Compound & Symmetry & Theory & Remark & Result & expt. \\
\hline
Ba3Y4O9 & R32 & hybrid DFT (HSE06) & - & calculated least direct gap 4.79 eV & Ba3Y4O9 (R3): band gap 5.59 eV (powder, diffuse reflectance) \\
K3CoO4 & I-42m & DFT (r2SCAN) & - & largest atomic moment 2.26 μB; magnetisation 0.00 T; lead of parallel spins over the best other order -2 meV per magnetic atom & - \\
KSc2InS4 & P2/m & r2SCAN+rVV10 & - & density 3.44 g/cm³; energy above competing phases 29 meV/atom; cohesive energy 4.81 eV/atom & - \\
Cs2MnCrO4 & I-4 & r2SCAN+rVV10 & - & density 4.97 g/cm³; energy above competing phases 33 meV/atom; cohesive energy 4.55 eV/atom & - \\
VW2CAs & Cmcm & DFT (r2SCAN) & - & volume 13 Å³ per atom & - \\
TlAuS2 & P21/c & r2SCAN+rVV10 & - & volume 24 Å³ per atom & - \\
La2OsI2 & P-3m1 & DFT-PBE & - & volume 38 Å³ per atom & - \\
Cs2RbHgF6 & Fm-3m & DFT (r2SCAN) & the magnetic order is undecided & net moment 0.1 μB per atom & - \\